When a (110) slab of TiNbRu2 (No. 225) (film thickness 6.6 Å) is calculated with r²SCAN (remark: doubtful: it includes the strain energy of another functional's geometry), the surface energy is 2.33 J/m².
In the lab, unstrained LiBr (Fm-3m) shows a band gap of 7.6 eV. When LiBr (I4/mmm) (under +2% of biaxial strain in the (001) plane) is calculated with revPBE, the calculated widest gap near the Fermi level is 4.992 eV and the calculated gap between filled and empty levels is 4.992 eV.
We ran DFT-LDA on Sb substituting for Se in Al2TeSe (P63mc) (1 in 8) (remark: doubtful: the moment doesn't fit the electron count, so bands are partly filled on this k-mesh) and found that its net spin moment of the cell is 0.737 μB and its largest spin moment on one atom is 0.087 μB.
When CaAg2P2 (No. 139) is calculated with DFT-LDA, the density of states within about 0.2 eV of the Fermi level is 0.380 states/eV per atom.